| crystal | space group | case | theory | remark | result | lab value |
|---|---|---|---|---|---|---|
| rock-salt CdS | - | - | DFT-PBEsol | - | V/N 19.8 Å³/atom | CdS (F-43m): volume 24.81 Å³/atom (diffraction) |
| Hf3Ge2 | P4/mbm | -1.2% biaxial strain in the (001) plane | PET-OMAD-S (machine-learned potential) | - | total energy per atom referenced to zero strain 3.823 meV atom⁻¹; ⟨σ_∥⟩ (tension positive) -2.819 GPa | - |
| ZrPdGe | P-6m2 | - | PET-OMAD-S (machine-learned potential) | without LO-TO splitting | maximum zone-center phonon frequency (no LO-TO splitting) 246 1/cm | - |
| Ga2Al2NAs3 | P3m1 | - | GFN1-xTB (tight binding) | - | V/N 20.1 Å³/atom | - |
| Ag2GeS2Te | Cmc2_1 | on the lattice of Ag2SnS2Te | TPSSh | - | calculated minimum direct energy gap 1.157 eV | - |
| La3IrCuNiAl3 | P-62m | - | DFT-PBEsol | - | density of states within about 0.4 eV of the Fermi energy 0.690 states/eV per atom | - |
| Sr2FeCuP2 | P-6m2 | - | PET-OMat-S (machine-learned potential) | not the ground state | V/N 21.0 Å³/atom | - |
| Zn3SiS2F6 | P-3m1 | - | MS0 | doubtful: it includes the strain energy of another functional's geometry | formation energy from the elements -1.91 eV/atom | - |
| CdPbAs2 | Amm2 | - | PET-OMAD-S (machine-learned potential) | - | Voigt–Reuss–Hill shear modulus 13.77 GPa; Young's modulus E in the Hill approximation 37.44 GPa; Poisson's ratio (Voigt–Reuss–Hill average) 0.360; longitudinal sound velocity v_l (polycrystalline) 3.088 km/s; S-wave velocity of the polycrystalline material 1.446 km/s; θ_D^el 156.7 K | - |
| NbSe | Cmcm | - | MACE-MPA-0 (machine-learned potential) | - | K_0 165 GPa | - |
| Ca2Rh3P | R-3m | - | DFT-PBEsol | - | V/N 16.4 Å³/atom | - |
| Ta2Co | I4/mcm | -0.8% uniaxial strain along [001] | DFT-PBEsol | - | V/N 15.0 Å³/atom | unstrained Ta2Co (I4/mcm): volume 15.49 Å³/atom (diffraction) |
| C2P2O6S2 | C2/c | at 6 GPa | r2SCAN+D3(BJ) | - | calculated bandgap energy 1.97 eV | - |
| MnAlSn | P4/nmm | spins up-down-up-down | DFT-PBEsol | - | largest local spin magnetic moment μ_spin 2.332 μ_B; energy relative to the ferromagnetically initialized state 143.1 meV per Mn atom; density of states within about 0.4 eV of the Fermi energy 0.805 states/eV per atom | - |
| MgCoAl4O8 | F-43m | - | revTPSS | - | magnetic moment 0.21 Bohr magnetons per atom | - |
| LiRuC2O6 | R-3 | - | DFT-PBEsol | without LO-TO splitting | maximum zone-center phonon frequency (no LO-TO splitting) 1359 1/cm | - |
| VPt2SSe5 | P3m1 | - | rev-vdW-DF2 | - | density of states within about 0.2 eV of the Fermi energy 0.436 states/eV per atom; spin polarization ratio near the Fermi energy 65.64 %; largest local spin magnetic moment μ_spin 1.469 μ_B | - |
| RhCuF6 | C2/m | C2/m order with 33% unlike pairs | r2SCAN+rVV10 | - | formation energy from the elements -1.71 eV/atom | - |
| orthorhombic CsPbBr3 | - | - | DFT-r2SCAN | - | electron effective mass 0.71 m_e | - |
| LiHg2GaTe4 | I-42m | - | PBEsol+D3(BJ) | doubtful: it includes the strain energy of another functional's geometry | formation energy from the elements -0.29 eV/atom | - |
| Ir2Bi5O12 | C2/m | - | DFT-r2SCAN | - | V/N 14.5 Å³/atom | - |
| Ti2Rh2CoCuAl2 | P-4m2 | - | DFT (LDA) | - | calculated bandgap energy 0.00 eV | - |
| Cd2HgZn2Te5 | R3m | R3m order with 20% unlike pairs | PET-OMat-S (machine-learned potential) | - | V/N 33.7 Å³/atom | - |
| SrB2PbO6 | R-3 | +3% biaxial strain in the (0001) plane, other dimensions held | DFT-HSE06 | - | calculated bandgap energy 3.33 eV | - |